Computed values

* Y₂CaO₄ (Fd3̄m, No. 227): r2SCAN band gap's slope at 300 K (by vibrations at a fixed lattice) -0.49 meV/K, band gap's zero point shift (by vibrations at a fixed lattice) -452 meV, band gap's shift at 300 K (by vibrations at a fixed lattice) -520 meV
* marcasite-type ruthenium ditelluride (Pnnm, No. 58): r2SCAN band gap's slope at 300 K (by vibrations at a fixed lattice) -0.23 meV/K, band gap's zero point shift (by vibrations at a fixed lattice) -41 meV, band gap's shift at 300 K (by vibrations at a fixed lattice) -88 meV
* clinopyroxene zinc metasilicate (C2/c, No. 15): r2SCAN band gap's slope at 300 K (by thermal expansion) -0.08 meV/K, band gap's zero point shift (by thermal expansion) -18 meV, band gap's shift at 300 K (by thermal expansion) -36 meV
* Ba5SrO6 (C2/m): r2SCAN band gap's slope at 300 K -0.11 meV/K, band gap's zero point shift -304 meV, band gap's shift at 300 K -286 meV, band gap's change from 0 to 300 K 18 meV, mean electronic permittivity 3.80
* AlIn₃O₆ (R3̄, No. 148): r2SCAN band gap's slope at 300 K (by vibrations at a fixed lattice) -0.47 meV/K, band gap's zero point shift (by vibrations at a fixed lattice) -401 meV, band gap's shift at 300 K (by vibrations at a fixed lattice) -474 meV
* SrBiO3 (P21/c): r2SCAN band gap's slope at 300 K (by vibrations at a fixed lattice) -0.34 meV/K, band gap's zero point shift (by vibrations at a fixed lattice) -254 meV, band gap's shift at 300 K (by vibrations at a fixed lattice) -292 meV
* ZnGeAsP (I2₁2₁2₁, No. 24): r2SCAN band gap's slope at 300 K (by vibrations at a fixed lattice) -0.29 meV/K, band gap's zero point shift (by vibrations at a fixed lattice) -48 meV, band gap's shift at 300 K (by vibrations at a fixed lattice) -107 meV
* ScCuBaTe₃ (Cmcm, No. 63): r2SCAN band gap's slope at 300 K (by vibrations at a fixed lattice) -0.06 meV/K, band gap's zero point shift (by vibrations at a fixed lattice) -41 meV, band gap's shift at 300 K (by vibrations at a fixed lattice) -50 meV
* phenacite-type trigermanium tetranitride: r2SCAN band gap's slope at 300 K (by vibrations at a fixed lattice) -0.59 meV/K, band gap's zero point shift (by vibrations at a fixed lattice) -358 meV, band gap's shift at 300 K (by vibrations at a fixed lattice) -456 meV
* ZnCd₃Te₄ (P4̄3m, No. 215): r2SCAN band gap's slope at 300 K (by vibrations at a fixed lattice) -0.27 meV/K, band gap's zero point shift (by vibrations at a fixed lattice) -35 meV, band gap's shift at 300 K (by vibrations at a fixed lattice) -101 meV
* Pd₂BaS₄ (P2₁/m, No. 11): r2SCAN band gap's slope at 300 K (by thermal expansion) 0.02 meV/K, band gap's zero point shift (by thermal expansion) 0.00 meV, band gap's shift at 300 K (by thermal expansion) 6 meV
* ZrP₂S₆ (P4₂/m, No. 84): r2SCAN band gap's slope at 300 K (by vibrations at a fixed lattice) -0.43 meV/K, band gap's zero point shift (by vibrations at a fixed lattice) -139 meV, band gap's shift at 300 K (by vibrations at a fixed lattice) -216 meV
* Sn₃GeO₈ (Immm, No. 71): r2SCAN band gap's slope at 300 K (by thermal expansion) -0.15 meV/K, band gap's zero point shift (by thermal expansion) -79 meV, band gap's shift at 300 K (by thermal expansion) -99 meV
* 1T-platinum disulphide (P3̄m1, No. 164): r2SCAN band gap's slope at 300 K (by vibrations at a fixed lattice) -0.31 meV/K, band gap's zero point shift (by vibrations at a fixed lattice) -50 meV, band gap's shift at 300 K (by vibrations at a fixed lattice) -114 meV
* stannite InZn₂CuS₄: r2SCAN band gap's slope at 300 K (by thermal expansion) -0.10 meV/K, band gap's zero point shift (by thermal expansion) -25 meV, band gap's shift at 300 K (by thermal expansion) -41 meV
* Ba₃Ge₂B₆O₁₆ (P1̄, No. 2): r2SCAN band gap's slope at 300 K -1.41 meV/K, band gap's zero point shift -858 meV, band gap's shift at 300 K -1132 meV, band gap's change from 0 to 300 K -274 meV, mean electronic permittivity 3.00
* zinc-blende ZnSe (F-43m): r2SCAN band gap's slope at 300 K -0.45 meV/K, band gap's zero point shift -78 meV, band gap's shift at 300 K -173 meV, band gap's change from 0 to 300 K -95 meV, mean electronic permittivity 6.40 [experiment: electronic permittivity = 5.9]
* AlIn₇P₈ (F4̄3m, No. 216): r2SCAN band gap's slope at 300 K -0.36 meV/K, band gap's zero point shift -79 meV, band gap's shift at 300 K -149 meV, band gap's change from 0 to 300 K -70 meV, mean electronic permittivity 9.20
* beta-dizirconium oxide phosphate: r2SCAN band gap's slope at 300 K (by thermal expansion) 0.02 meV/K, band gap's zero point shift (by thermal expansion) -26 meV, band gap's shift at 300 K (by thermal expansion) -19 meV
* CdZn2O3 (Cc): r2SCAN band gap's slope at 300 K -0.31 meV/K, band gap's zero point shift -159 meV, band gap's shift at 300 K -216 meV, band gap's change from 0 to 300 K -57 meV, mean electronic permittivity 5.60
* ZrSiO4 (I41/amd): r2SCAN band gap's slope at 300 K -0.60 meV/K, band gap's zero point shift -666 meV, band gap's shift at 300 K -747 meV, band gap's change from 0 to 300 K -81 meV, mean electronic permittivity 3.90 [experiment: electronic permittivity = 3.84 (zircon, at optical frequencies, approximate)]
* magnesium aluminium oxide spinel: r2SCAN band gap's slope at 300 K (by thermal expansion) -0.18 meV/K, band gap's zero point shift (by thermal expansion) -99 meV, band gap's shift at 300 K (by thermal expansion) -121 meV
* ZrHf₃O₈ (P1, No. 1): r2SCAN band gap's slope at 300 K -0.70 meV/K, band gap's zero point shift -526 meV, band gap's shift at 300 K -634 meV, band gap's change from 0 to 300 K -108 meV, mean electronic permittivity 4.80
* Al₂GeSe (I4̄2d, No. 122): r2SCAN band gap's slope at 300 K -0.49 meV/K, band gap's zero point shift -86 meV, band gap's shift at 300 K -186 meV, band gap's change from 0 to 300 K -100 meV, mean electronic permittivity 9.20
* alpha-silver aluminium oxide: r2SCAN band gap's slope at 300 K (by vibrations at a fixed lattice) -0.29 meV/K, band gap's zero point shift (by vibrations at a fixed lattice) -235 meV, band gap's shift at 300 K (by vibrations at a fixed lattice) -282 meV
* boron subphosphide (R3̄m, No. 166): r2SCAN band gap's slope at 300 K (by thermal expansion) -0.02 meV/K, band gap's zero point shift (by thermal expansion) -18 meV, band gap's shift at 300 K (by thermal expansion) -20 meV
* Pt4SeS3 (P-4m2): r2SCAN band gap's slope at 300 K (by thermal expansion) -0.05 meV/K, band gap's zero point shift (by thermal expansion) -16 meV, band gap's shift at 300 K (by thermal expansion) -24 meV
* GeSiO₄ (P3₁21, No. 152): r2SCAN band gap's slope at 300 K (by vibrations at a fixed lattice) -1.09 meV/K, band gap's zero point shift (by vibrations at a fixed lattice) -689 meV, band gap's shift at 300 K (by vibrations at a fixed lattice) -888 meV
* TiMg₆O₈ (Fm3̄m, No. 225): r2SCAN band gap's slope at 300 K (by thermal expansion) -0.03 meV/K, band gap's zero point shift (by thermal expansion) -8 meV, band gap's shift at 300 K (by thermal expansion) -12 meV
* CaF2 (Fm-3m): r2SCAN band gap's slope at 300 K -1.63 meV/K, band gap's zero point shift -794 meV, band gap's shift at 300 K -1047 meV, band gap's change from 0 to 300 K -253 meV, mean electronic permittivity 2.20 [experiment: electronic permittivity = 2.05]
* chalcopyrite zinc tin diarsenide (I4̄2d, No. 122): r2SCAN band gap's slope at 300 K (by thermal expansion) -0.10 meV/K, band gap's zero point shift (by thermal expansion) -19 meV, band gap's shift at 300 K (by thermal expansion) -38 meV
* Hf₂MgO₅ (Cmcm, No. 63): r2SCAN band gap's slope at 300 K -0.96 meV/K, band gap's zero point shift -543 meV, band gap's shift at 300 K -704 meV, band gap's change from 0 to 300 K -161 meV, mean electronic permittivity 3.60